First-principles data

At the PET-OMat-S (machine-learned potential) level, GaCu3Ag3Sb (space group R3m) shows a minimum optical phonon frequency ω_min at the Γ point (imaginary modes negative) of 21.37 cm^-1.
According to PBE, TiScN2 (space group P4/mmm) (ordered, space group P4/mmm, 22% unlike pairs) has a lattice parameter a of 3.096 Å, a lattice constant c of 13.12 Å, a calculated density of 4.787 g/cm³ and a nearest-neighbor distance averaged over all atoms of 2.135 Å.
According to PW91, Sc2GaAlO6 (space group R3) (+2.25% shear strain between [0001] and [1-100]) has a calculated E_g (direct) of 4.531 eV.
At the HSE06 level, GeS (space group Fm-3m) (in the unit cell of GeSe) shows a calculated E_g (direct) of 0.482 eV. Experiment gives unstrained GeS (Pnma) a smallest direct gap of 1.7 eV (single crystal, 20 K, photoreflectance).
According to optB88-vdW, PdS2 (space group P63/mmc) (remark: doubtful: it includes the strain energy of another functional's geometry) has a total energy with respect to the Pbca structure of 362.5 meV/atom.
According to r²SCAN, HfGeO4 (space group I41/a) (at 10 GPa) has a calculated E_g (direct) of 5.285 eV.
According to PBE, Sn2Sc (space group Fd-3m) has a DOS within ~0.2 eV of E_F of 1.238 states/eV per atom.
At the LDA level, demicheleite-(Cl) (BiSCl) ((001) biaxial strain, ε_∥ = +3%, ε_⊥ = 0) shows a strain-induced change in total energy of 13.17 meV/atom and an average in-plane stress (tensile positive) of 2.696 GPa.
According to PBEsol, alpha-Ti has a V/N of 16.7 Å3/atom. Experimentally, Ti (P63/mmc) has a volume of 17.66 Å³/atom (diffraction).
At the PBE level, ordered Sn0.25Ge0.75Te (space group Cmmm) shows a V/N of 28.3 Å3/atom.
According to PET-MAD-S 1.6 (machine-learned potential), Ta8CN7 (space group Pm) (under uniaxial strain of -1.5% in the [100] direction) has a strain-induced change in total energy of 2.313 meV/atom and a σ (uniaxial, tension positive) of -3.591 GPa.
At the MACE-MPA-0 (machine-learned potential) level, TaC (space group P63/mmc) (started as wurtzite) shows a G_VRH of 67.85 GPa, a Hill-averaged Young's modulus of 188.5 GPa and an E − E_rocksalt of 181.1 meV/atom. As measured, TaC (B1, Fm-3m) has a shear modulus of 220 GPa (300 K). As measured, TaC (Fm-3m) has a Young's modulus of 560 GPa.